First-principles data

Na2PtI6 (P312) | r2SCAN+rVV10 | density 5.07 g/cm³ | energy above competing phases 88 meV/atom | cohesive energy 2.56 eV/atom
Rb3TmU3O12 (R-3m) | r²SCAN | volume 16.4 Å³ per atom
SrIrSn (P-62m) | the learned potential PET-MAD, at its own relaxed structure and not DFT's | volume in a learned potential, at its own relaxed structure 23.21 Å³ per atom | formation energy in a learned potential, at its own relaxed structures -0.503 eV per atom | energy above rivals in a learned potential, at its own relaxed structures 100 meV per atom
LiAcPo2 (R-3m) | r2SCAN+rVV10 | density 7.57 g/cm³ | energy above competing phases 38 meV/atom | cohesive energy 3.91 eV/atom
SrO2 (Immm) | r2SCAN+rVV10 | density 4.41 g/cm³ | cohesive energy 4.68 eV/atom; vs experimental value: SrO2 (I4/mmm): density = 4.78 g/cm³
Sc2MgRu (P4/mmm) | r²SCAN | phonon-limited resistivity at 300 K 15.0 μΩ cm
YIrC (P42/mmc) | r²SCAN | volume 16.6 Å³ per atom
Cs2PdI6 (I4/mmm) | r2SCAN+rVV10 | density 5.16 g/cm³ | energy above competing phases 17 meV/atom | cohesive energy 2.54 eV/atom
YAgO2 (R-3m) | r²SCAN | formation energy -2.48 eV per atom
KBSe2 (Fddd) | r2SCAN+rVV10 | static dielectric constant 8.7
KNa2BN2 (I4/mmm) | rev-vdW-DF2 | formation energy -0.61 eV per atom
Al2O2(C4O4) (C2/m) | r2SCAN+rVV10 | volume 10.9 Å³ per atom
Hg6In5 (P4/mmm) | anisotropic Eliashberg theory in PBEsol | superconducting temperature by anisotropic Eliashberg theory 4.9 K
NaZnP (P4/nmm) | PBEsol | theoretical band gap 0.86 eV
LuPb (Cmcm) | PBEsol | magnetic moment 0.00 μB per atom
Th2Au (I4/mcm) | PBEsol | logarithmic mean energy of the phonons that couple 7.7 meV | London penetration depth without defects 65 nm | coherence length without defects 78 nm | spread of the superconducting gap over the Fermi surface 23 % | product of λ and the phonons' mean square energy 60 meV²
Rb2NbVO6 (C2/m) | PBEsol | volume 17.0 Å³ per atom
AgPb3BiTe5 (R3m) | r2SCAN+rVV10 | formation energy -0.35 eV per atom
WO3 (Cmcm) | r2SCAN+D4 (remark: or more) | electron mass in the heaviest direction 50 mₑ | hole mass in the heaviest direction 50 mₑ; vs experimental value: WO3 (P21/c): electron mass = 0.9 m_e (298 K, approximate value)
LiBe2BS4 (Pmn21) | r²SCAN | magnetic moment 0.00 μB per atom
Lu2O2(CO3) (Cmcm) | r²SCAN (remark: without LO-TO splitting) | highest zone-center phonon 1583 cm⁻¹
BiB3S6 (P21/c) | r2SCAN+rVV10 (remark: without LO-TO splitting) | highest zone-center phonon 985 cm⁻¹
Li3In2 (R-3m) | linear response in PBEsol | electron-phonon coupling λ 0.31
ThNiSi (I41md) | r2SCAN+rVV10 | density 9.17 g/cm³ | energy above competing phases -32 meV/atom | cohesive energy 6.19 eV/atom | states at Fermi level 0.76 per eV per atom
CaAl2Te4 (R-3m), element: Te | r²SCAN | mean screening shift of Te 3d5/2 1.20 eV
RbZnAlP2 (P3m1) | r²SCAN | volume 22.9 Å³ per atom
nisbite (NiSb2) | r²SCAN | volume 21.1 Å³ per atom; vs experimental value: volume = 19.00 Å³/atom (diffraction)
Sc2Cr3O12 (P213) | r²SCAN | electronic permittivity 3.46 | lowest optical vibration 51 cm⁻¹ | highest vibration at Γ, with the longitudinal shift 1055 cm⁻¹ | largest principal refractive index 1.86 | largest principal Born charge of Sc 6.94 e
YNbCo2Ge2Si2 (Immm) | r²SCAN | magnetic moment 0.00 μB per atom
NaPtH3 (Pm-3m) | PBEsol | phonon-limited resistivity at 300 K along the best direction 1.38 μΩ cm | ratio of the highest to the lowest resistivity by direction 1.00 | phonon-limited resistivity at 77 K by Ziman's formula 0.05 μΩ cm | rise of the phonon-limited resistivity with temperature at 300 K 0.90 % per K | Drude lifetime of the electrons at 300 K 59.9 fs | plasma energy in PBEsol 7.69 eV
Y2Zr2TcH6 (I4/mmm) | a learned potential, on a structure that the potential relaxed and DFT didn't | volume by a learned potential, on a structure that it relaxed and DFT didn't 11.76 Å³ per atom | formation energy by a learned potential, on a structure that it relaxed and DFT didn't -0.610 eV per atom | energy above rivals by a learned potential, on a structure that it relaxed and DFT didn't 46 meV per atom
Li2HgB2 (P63/mmc) | r2SCAN+rVV10 | density 6.21 g/cm³ | energy above competing phases 92 meV/atom | cohesive energy 3.53 eV/atom | states at Fermi level 0.20 per eV per atom